First-principles data

| crystal | space group | measured | method | remark | calculated band gap [eV] |
|---|---|---|---|---|---|
| Ru4U2Dy3 | I4/mmm, #139 | - | r2SCAN | 4f levels left out | 0.00 |
| Zr5ZnSb2 | I4/mcm | - | r2SCAN | - | 0.00 |
| zircon-type scandium arsenate | I41/amd, #141 | - | HSE06 | - | 6.02 |
| Al2Cd3Ge3O12 garnet | - | - | G0W0 with spin-orbit coupling | - | 4.94 |
| TiCa2O4 | Fd-3m, #227 | - | HSE06 | - | 5.69 |
| rock salt strontium telluride | Fm-3m, #225 | smallest direct gap 3.6 eV (optical spectroscopy) | G0W0 with spin-orbit coupling | - | 3.08 |
| CuMg14AlO16 | Pmmm | - | r2SCANh | - | 2.29 |
| Ni2Mn | Cmmm, #65 | - | r2SCAN | - | 0.00 |